According to PBE+D3(BJ), a sheet of Pt3Se4Te2 (two layers, parallel, Se over Te) has an a-axis lattice constant of 3.863 Å, a ⟨dNN⟩ of 2.581 Å, a thickness d from the bottommost to the topmost atom of 27.22 Å and a centre-to-centre interlayer spacing of 14.68 Å.

According to PBE+D3(BJ), a sheet of ZrSeTe has an a-axis lattice constant of 3.758 Å, a ⟨dNN⟩ of 2.765 Å and a thickness d from the bottommost to the topmost atom of 3.547 Å.

Experiment gives InSb (P63mc) a = 4.571, c = 7.522 Å (nanostructure, X-ray diffraction). Experiment gives InSb (zincblende, F-43m) a density of 5780 kg/m³ (298 K). According to DFT (PBE), wurtzite InSb has an a-axis lattice constant of 4.680 Å, a c lattice constant of 7.700 Å, a volumetric mass density of 5.379 g/cc, a ⟨dNN⟩ of 2.871 Å and a mean separation ⟨d⟩ between antimony and its 4 closest neighbors of 2.873 Å.

According to PBE+D3(BJ), Zn₂PI (space group P3m1, no. 156) has an a-axis lattice constant of 4.041 Å, a c lattice constant of 7.126 Å, a volumetric mass density of 4.756 g/cc, a ⟨dNN⟩ of 2.407 Å and a mean separation ⟨d⟩ between iodine and its 3 closest neighbors of 2.776 Å.